formula & space group & functional & remark & mean atomic volume [Å^3/atom] & measured \\
\hline
Mn2Co3Si & Cmmm & r2SCAN meta-GGA & - & 11 & - \\
SrCuSeF & No. 129 & SevenNet-0 (machine-learned potential) & - & 19 & volume 18.25 Å³/atom (diffraction) \\
Zr2Ir6B & No. 225 & HSE06 hybrid DFT & - & 14 & - \\
SrNiS3 & No. 194 & DFT (PBEsol) & - & 19 & - \\
MgAg5 & No. 38 & SevenNet-l3i5 (machine-learned potential) & - & 18 & - \\
LiOsF6 & R-3 & HSE06 hybrid DFT & - & 14 & - \\
CsK3Ac4Cl16 & R-3m & DFT (PBEsol) & - & 31 & - \\
Y3Rh2PdIn3 & P-62m & DFT (PBEsol) & - & 21 & - \\
RbLiSe & No. 129 & DFT (PBEsol) & - & 26 & - \\
Ti2WSi2 & No. 127 & PET-OMAD-S (machine-learned potential) & - & 14 & - \\
Ag2Al2STe3 & No. 5 & PET-OMAD-S (machine-learned potential) & - & 27 & - \\
In6Te4SeS3 & No. 1 & PET-OMat-S (machine-learned potential) & - & 28 & - \\
GeP & R-3m & rVV10 & - & 23 & GeP (C2/m): volume 20.75 Å³/atom (90 K, diffraction) \\
Pt4Pd5Zn & Pmmm & DFT (PBEsol) & - & 15 & - \\
Ca3Mg2AgTl6Al3 & No. 22 & SevenNet-l3i5 (machine-learned potential) & doubtful: it relaxed to a cell whose proportions differ from the given one's by over 8% & 26 & - \\
In2SnO5 & Cmcm & MACE-MPA-0+D3(BJ) (machine-learned potential) & - & 14 & - \\
Rb2PBr5 & No. 107 & r2SCAN meta-GGA & - & 36 & - \\
Hf4Mn3Ir & Pmmm & DFT (PBEsol) & - & 16 & - \\
W2Cr4GeSi & P4/mmm & r2SCAN meta-GGA & - & 13 & - \\
Ba3HfZr2P6 & No. 12 & HSE06 hybrid DFT & - & 25 & - \\
PtAl4Ga & No. 123 & HISS & - & 18 & - \\
CsRb3Ba4As2Sb2 & No. 107 & PET-OMat-S (machine-learned potential) & - & 49 & - \\
wulfenite (lead molybdate) & - & HSE06 hybrid DFT & - & 15 & volume 14.90 Å³/atom (diffraction) \\
V2IrTe6 & C2/m & MACE-MPA-0 (machine-learned potential) & - & 25 & - \\